Computed values

Q: What does SevenNet-l3i5 (machine-learned potential) give for VSiCSn (#156)?
A: The mean atomic volume is 16.8 Å^3/atom.

Q: What does PBE give for scandium copper gallium oxide (ScCu₂GaO₄) (#164)?
A: The mean atomic volume is 12.3 Å^3/atom.

Q: What does MACE-MPA-0 (machine-learned potential) give for ZrV4N5 (R-3m)?
A: The enthalpy of formation is -1.14 eV atom⁻¹.

Measurements on unstrained CdZnSe2 (alloy, F-43m) find a band gap of 2.1 eV (experimental value quoted from Adachi's 2009 compilation).
Task: estimate the HSE06@PBE result for CdZnSe2 (P63mc) (+1.5% biaxial strain in the (0001) plane).
Answer: calculated band gap 1.61 eV

Q: What does PBE give for ordered Hf₀.₂₅Zr₀.₇₅O₂ (#25)?
A: The mean atomic volume is 21.4 Å^3/atom.

Task: estimate the PBE+SOC result for cubic perovskite barium tin oxide (uniaxially strained by -0.5% along [001]) (remark: doubtful).
Answer: harmonic average of the effective mass of holes over crystal directions 0.982 mₑ

Q: What does rVV10 give for B2NP (P-3m1)?
A: The lowest zone-center optical phonon frequency (negative if imaginary) is 18.90 cm⁻¹.

Q: What does PBEsol give for Ru3Rh2Al5 (P4/mmm) (+1% biaxial strain in the (100) plane)?
A: The mean atomic volume is 13.3 Å^3/atom.